At the HISS level, RbBrF2 [R-3m] (-2.25% biaxial strain in the (0001) plane, other dimensions held) shows a calculated E_gap of 5.48 eV.

At the LDA level, monoclinic Pb7Sn3 [C2/m] (+1% (001) biaxial strain) shows a calculated E_gap of 0.00 eV.

According to HISS, orthorhombic KLiCu2Br4 [I222] (uniaxial ε_[010] = +1%, ε⊥ = 0) has a calculated E_gap of 4.07 eV.

At the HSE06 level, cubic Sc2CdIn [Fm-3m] shows a calculated E_gap of 0.00 eV.

At the HSE06 level, rhombohedral Sr4Te3 [R-3m] (1 GPa) shows a calculated E_gap of 0.00 eV.

At the r²SCAN level, monoclinic VTeSe [P2/m] shows a calculated E_gap of 0.00 eV.

At the HSE06 level, tetragonal Cd4S2SeTe [I-42m] shows a calculated E_gap of 1.56 eV.

At the HISS level, TaVNi6 [Cmmm] (+3% uniaxial strain along [100], other dimensions held) shows a calculated E_gap of 0.00 eV.

At the r²SCAN level, NaAg2InCl6 [R3] (-4.5% biaxial strain in the (0001) plane) shows a calculated E_gap of 2.24 eV.

At the HSE06 level, hexagonal ZrZn2 [P6_3/mmc] shows a calculated E_gap of 0.00 eV. Experiment gives ZrZn2 (phase not stated) a band gap of 0 eV (a metal, no gap).

According to GW (G0W0@PBEsol), tetragonal WGe [P4/nmm] has a calculated E_gap of 0.00 eV.

At the PBEsol+D3 level, cubic BAs [F-43m] (-3% uniaxial strain along [001]) shows a calculated E_gap of 0.71 eV. In experiments on unstrained BAs (zincblende, F-43m), the band gap is 1.83 eV (single crystal, UV-Vis transmission).

According to HSE06, cubic HfAuNiZn [F-43m] has a calculated E_gap of 0.00 eV.

According to HSE06, Al5PAs2Sb2 [R3m] has a calculated E_gap of 1.24 eV.

At the DSH level, tetragonal Sr2CuInO3S [P4/nmm] (+1.6% (001) biaxial strain, out-of-plane dimension fixed) shows a calculated E_gap of 2.77 eV. As measured, unstrained Sr2CuInO3S (P4/nmm) has a band gap of 2.29 eV (powder, diffuse reflectance).

According to HSE06, orthorhombic Ga5N2Sb3 [Imm2] has a calculated E_gap of 0.00 eV.

At the HSE06 level, rhombohedral AgTaCl6 [R-3] (-0.75% (0001) biaxial strain) shows a calculated E_gap of 3.33 eV.

According to r2SCAN+SOC, SrMg6Y [P4/mmm] has a calculated E_gap of 0.00 eV.

According to B1WC, monoclinic InPS2Se2 [C2] has a calculated E_gap of 2.88 eV.

According to mBJ, monoclinic magnesium metagermanate (MgGeO3) [P2_1/m] (+1.2% (001) biaxial strain) has a calculated E_gap of 5.48 eV. Experiment gives unstrained MgGeO3 (Pbca) an optical gap of 5.68 eV (polycrystal, 295 K, diffuse reflectance).

At the HSE06 level, tetragonal InGa2AlAs4 [I-42m] shows a calculated E_gap of 1.30 eV.

At the PBEsol+DMFT level, rhombohedral MnPtF6 [R-3] shows a calculated E_gap of 2.86 eV.

At the LDA level, monoclinic hafnium trisulfide (HfS3) [P2_1/m] (under +1.8% shear between [100] and [010]) shows a calculated E_gap of 0.78 eV. In the lab, unstrained HfS3 (P21/m) shows a band gap of 1.95 eV.

According to DD-PBE0+SOC, rhombohedral Sc4In3N7 [R-3m] has a calculated E_gap of 1.26 eV.